| compound | symmetry | case | experiment | functional | remark | result |
|---|---|---|---|---|---|---|
| Ta3W3N4 | #99 | - | - | WC | - | density of states within about 0.2 eV of the Fermi level 0.284 states/eV per atom |
| CsCl-type AuLi | #221 | - | - | PBEsol | - | density of states within about 0.2 eV of the Fermi level 0.239 states/eV per atom; elastic constant C11 57.55 GPa; elastic constant C12 74.94 GPa; elastic constant C44 50.94 GPa |
| HfC | #225 | constrained to the NbC lattice | - | r2SCAN | - | density of states within about 0.2 eV of the Fermi level 0.120 states/eV per atom |
| Co2AgCu2 | #166 | - | - | PBE | - | density of states within about 0.2 eV of the Fermi level 0.567 states/eV per atom; spin polarisation near the Fermi level -46.42 %; largest spin moment on one atom 1.693 μB |
| MnB2 | #191 | (11-20) in-plane biaxial strain of -1.2% | unstrained MnB2 (P6/mmm): ordered moment = 2.6 μB (for Mn, by neutron diffraction) | optB88-vdW | not the ground state | density of states within about 0.2 eV of the Fermi level 0.320 states/eV per atom; mean Fermi velocity 4.835 10⁵ m/s; spin polarisation near the Fermi level 0.08 %; largest spin moment on one atom 1.766 μB |
| ordered Hf0.5Zr0.25Ti0.25Si | #6 | - | - | PBE | - | density of states within about 0.2 eV of the Fermi level 0.255 states/eV per atom |
| AuC6 | #191 | - | - | PBEsol | - | density of states within about 0.2 eV of the Fermi level 0.194 states/eV per atom |
| CuO | #131 | +2% uniaxial deformation along [110] | - | PBE | - | density of states within about 0.2 eV of the Fermi level 0.563 states/eV per atom; mean Fermi velocity 2.916 10⁵ m/s; energy relative to the unstrained cell 0.417 meV/atom; uniaxial stress, positive in tension 0.612 GPa |